First-principles data

DFT (PBE) predicts that MgO (Pm-3n) has a calculated energy gap of 2.9 eV. Experimentally, MgO (magnesia, Fm-3m) has a band gap of 7.8 eV.
DFT-LDA predicts that Al2NP (Pmn21) has a calculated energy gap of 0.2 eV.
PBE0@PBE predicts that the (110) surface of chalcopyrite ZnGeAs2 (I-42d) (7.9 Å film) has a calculated energy gap of 1.6 eV. Experimentally, bulk ZnGeAs2 (I-42d) has a band gap of 1.15 eV.
PBE+D3(BJ) gives hexagonal SnSSe (P6_3mc, No. 186) a calculated energy gap of 0.6 eV. When SnSSe (alloy, P-3m1) is measured, the band gap is 1.59 eV (nanostructure, diffuse reflectance).
r2SCAN meta-GGA predicts that the (100) surface of FeB-type TiSi (Pnma) (9.8 Å film) has a calculated energy gap of 0.0 eV. Measurements on bulk TiSi (Pnma) find a band gap of 0 eV (metallic, no gap).
DFT-LDA gives a (010) film of KO3Cl (about 8 Å thick) a calculated energy gap of 4.9 eV.
DFT (PBEsol) gives Ca2Ta2O7 (Fd-3m) a calculated energy gap of 2.4 eV.
HSE06+D3(BJ) gives InS (P-6m2) a calculated energy gap of 1.6 eV. In experiments on InS (orthorhombic, Pnnm), the band gap is 1.9 eV.
DFT (PBE) gives tetragonal TlInIBr (P4mm, No. 99) a calculated energy gap of 1.6 eV.
HSE06 hybrid DFT gives an ultrathin sheet of monoclinic BiSbTe3 (P2/m, No. 10) (1 monolayer) a calculated energy gap of 1.2 eV.
B3LYP predicts that the (110) surface of Cd2V2O7 (C2/m) (11.1 Å film) has a calculated energy gap of 4.4 eV.
HSE06 hybrid DFT gives ceria (CeO2) (Fm-3m, No. 225) a calculated energy gap of 3.6 eV. In the lab, CeO2 (Fm-3m) shows a band gap of 3.19 eV.
r2SCAN meta-GGA gives the (111) silicon surface (15.8-Å-thick slab passivated with hydrogen) a calculated energy gap of 1.1 eV. In experiments on bulk Si (diamond cubic, Fd-3m), the band gap is 1.17 eV (0 K, literature experimental gap versus temperature).
DFT-LDA predicts that a sheet of ScGaS3 (P3m1) (1 layer) has a calculated energy gap of 1.0 eV.
HSE06 hybrid DFT predicts that the (0001) hexagonal sodium bismuthide surface (P6_3/mmc, No. 194) (9.6 Å thick film) has a calculated energy gap of 0.5 eV. As measured, Na3Bi (6-layer polytype, P63/mmc) has a band gap of 0.07 eV (film, 4 layers, 4.5 K, scanning tunnelling spectroscopy).
HSE03 gives orthorhombic MgZnO2 (Cmmm, No. 65) a calculated energy gap of 3.4 eV. As measured, Mg0.5Zn0.5O (alloy) has a band gap of 4.5 eV (film).